Simulation summary

r2SCAN+U gives monoclinic La$_2$Cu$_2$O$_5$ in C2/c a d$_{NN}$(Cu–O) of 1.88 Å and a d$_{NN}$(La–O) of 2.37 Å.
r2SCAN+rVV10 gives monoclinic Au$_5$Sn$_2$Sb$_2$ in C2/m a n(Au 5d) per atom summed over filled states of 9.6, an occupied Au 5d band center relative to the Fermi level of -5.02 eV, a n(Sn 5s) per atom summed over filled states of 1.7, an occupied Sn 5s band center relative to the Fermi level of -7.14 eV, a n(Sn 5p) per atom summed over filled states of 2.6 and an occupied Sn 5p band center relative to the Fermi level of -3.80 eV.
r²SCAN predicts that tetragonal Mg$_2$PtGa$_8$ in P4/mmm has an ω$_p$ of 6.96 eV, an rms electron group velocity at E$_F$ of 9.86 ×10⁵ m/s, a bulk resistivity × electron mean free path of 10.6 ×10⁻¹⁶ Ω m², a ħω_p,min of 6.49 eV, a maximum plasma energy ħω_p of 7.19 eV and a ρλ product along the best axis of 10.2 ×10⁻¹⁶ Ω m².
r²SCAN predicts that trigonal BaBiOsO$_6$ in P312 has an Os-site μ$_{spin}$ magnitude (incl. SOC) of 0.48 μB and a total m$_s$ (with SOC) of 0.92 μB per formula unit.
r²SCAN predicts that tetragonal Mn$_2$Ni$_9$Sn in P4/mmm (remark: metallic, and in good metals electrons carry most of the heat) has a Pugh ratio (K/G) of 2.03, a longitudinal sound velocity of 5.83 km/s, a sound velocity v$_T$ (shear mode) of 3.18 km/s, a mean sound velocity v$_m$ of 3.55 km/s, a Debye temperature of 466 K and a minimum lattice thermal conductivity of 1.3 W/m·K.
r2SCAN+rVV10 gives V2OF8 in P2/c an average atomic basin volume of vanadium from Bader analysis of 6.1 Å3, an average atomic basin volume of oxygen from Bader analysis of 13.9 Å3 and an average atomic basin volume of fluorine from Bader analysis of 14.4 Å3.
r²SCAN predicts that orthorhombic HfIn$_2$ in Cmcm has a Hf 5d PDOS at E$_F$ (states/eV/Hf atom) of 1.03, an In 5s PDOS at E$_F$ (states/eV/In atom) of 0.055 and an In 5p PDOS at E$_F$ (states/eV/In atom) of 0.27.
r²SCAN predicts that rhombohedral La$_3$Pt$_8$Cu in R3m has a real part of the dielectric function at 633 nm of 3.7 and an imaginary part of the dielectric function at 633 nm of 21.
r2SCAN+rVV10 predicts that monoclinic MnSb$_2$Se$_4$ in C2/m has a calculated electronic band gap of 0.95 eV. Experimentally, it has a band gap of 0.31 eV (powder, infrared diffuse reflectance).
r²SCAN gives orthorhombic La$_3$NiGa$_{10}$ in Pmmm an enthalpy of formation of -0.66 eV/atom.
r²SCAN predicts that rhombohedral Zr$_3$Co$_8$Ga in R3m has a calculated electronic band gap of 0.00 eV.
r²SCAN predicts that tetragonal La$_2$Y$_9$Sc in P4/mmm has a d ln μ/d ln V of the magnetic moment μ of 0.73 and a bulk modulus B of 37.3 GPa.